LAK gives GaAl₃Sb₄ (gallium aluminum antimonide) in Pmm2, no. 25 (at 2 GPa) a calculated band gap of 0.00 eV.
mBJ gives MnTiO₃ (manganese titanium oxide) in R3c, no. 161 (+3% biaxial strain in the (0001) plane) a calculated smallest direct gap of 1.958 eV.
PBE+D3(BJ) predicts that TaWS4 in P-3m1 has a lattice constant a of 3.227 Å, a lattice constant c of 24.09 Å, a density of 7.535 g/cm³, a mean distance to the nearest neighbour of 2.436 Å, a shortest distance from S to its first shell of neighbours of 2.421 Å and a longest distance from S to its first shell of neighbours of 2.452 Å.
DFT-PBEsol gives rutile TiO₂ in P4₂/mnm, no. 136 a calculated band gap of 1.81 eV. As measured, it has a band gap of 3.0 eV (rutile).
GLLB-SC gives a nanosheet of Bi₂BrICl₄ a calculated smallest direct gap of 5.155 eV.
DFT-PBEsol predicts that YNi2P2 in I4/mmm has a density of 6.528 g/cm³, a mean distance to the nearest neighbour of 2.387 Å, a lattice constant a of 3.830 Å, a lattice constant c of 9.304 Å and a mean distance from the P site to its 5 nearest neighbours of 2.258 Å. When it is measured, a = 3.859, c = 9.332 Å (powder).
PET-OMat-S (machine-learned potential) predicts that Mn₃TeO₆ in R3̄, no. 148 (-2.25% biaxial strain in the (11-20) plane) (remark: not the ground state) has an energy relative to the unstrained cell of 7.851 meV/atom and a mean in-plane stress, positive in tension of -4.475 GPa.
DFT-PBE gives OsFeSb₃As in Pm, no. 6 (+3% uniaxial strain along [010]) a volume of 20.7 Å³ per atom.
DFT-HSE06 predicts that a nanosheet of MoSSe (+2.4% uniaxial strain along a shortest lattice vector) has a calculated smallest direct gap of 1.917 eV.
DFT-r2SCAN gives InB₅N₆ in Cm, no. 8 a density of 4.449 g/cm³, a mean distance to the nearest neighbour of 1.538 Å, a lattice constant a of 9.299 Å, a lattice constant b of 2.609 Å, a lattice constant c of 8.160 Å and a β of the conventional cell of 107.5 °.
DFT-PBE gives GeSiCSn in Pmm2, no. 25 a formation energy of 0.43 eV per atom.
PBE+D3(BJ) gives Si₃GeSn₂ in Cm, no. 8 (remark: doubtful: it includes the strain energy of another functional's geometry) a formation energy of 0.15 eV per atom.
DFT-PBEsol gives CuPt-ordered GaAlAs₂ a bulk modulus of 71 GPa.
HSE06@PBE gives CdZnSe₂ (cadmium zinc selenide) in R3m, no. 160 (+3% biaxial strain in the (0001) plane, other dimensions held) a calculated smallest direct gap of 1.473 eV. In the lab, unstrained CdZnSe2 (alloy, F-43m) shows a band gap of 2.1 eV (experimental value quoted from Adachi's 2009 compilation).
SCAN predicts that GaSbPAs in R3m, no. 160 (on the lattice of GaAlPAs) has a calculated band gap of 0.00 eV.
DFT-r2SCAN gives LuV₄Ag₃O₁₂ (lutetium vanadium silver oxide) in C2/m, no. 12 a net magnetic moment of 0.00 μB per atom.
DFT-PBEsol gives CoSn intermetallic in P6₃/mmc, no. 194 a density of states at the Fermi level of 0.756 states/eV per atom, a mean Fermi velocity of 4.531 10⁵ m/s, a spin polarisation near the Fermi level of -34.67 % and a largest spin moment on one atom of 0.884 μB.
optB88-vdW predicts that Sr₂ZrRuO₆ (strontium zirconium ruthenium oxide) in P4/mbm, no. 127 (+2% uniaxial strain along [110], other dimensions held) has a density of states within about 0.4 eV of the Fermi level of 0.445 states/eV per atom, an energy relative to the unstrained cell of 3.989 meV/atom and a uniaxial stress, positive in tension of 4.802 GPa.
vdW-DF predicts that YGa5Al2O12 in R3 has a hole mass (harmonic mean over directions) of 3.443 m_e.
DFT-PBEsol predicts that Si5C3 in Pm (at 3 GPa) has a density of states within about 0.2 eV of the Fermi level of 0.226 states/eV per atom.
SCAN gives Ti6VSiC4 in P-6m2 (+3% biaxial strain in the (10-10) plane, other dimensions held) a density of states within about 0.4 eV of the Fermi level of 0.459 states/eV per atom, a spin polarisation near the Fermi level of 11.20 % and a largest spin moment on one atom of 1.693 μB.
DFT (LDA) gives 24R-SiC (+3.6% biaxial strain in the (0001) plane) a volume of 10.9 Å³ per atom. In the lab, unstrained SiC (24-layer polytype, R3m) shows a volume of 10.37 Å³/atom (diffraction).
GFN1-xTB (tight binding) predicts that ZrTi3N4 in I4/mmm has an energy relative to the P4/mmm order of -123.6 meV/atom.
WC gives Ni₂AsBr in P4̄m2, no. 115 a lowest optical phonon at the zone centre (negative if imaginary) of 81.80 cm⁻¹.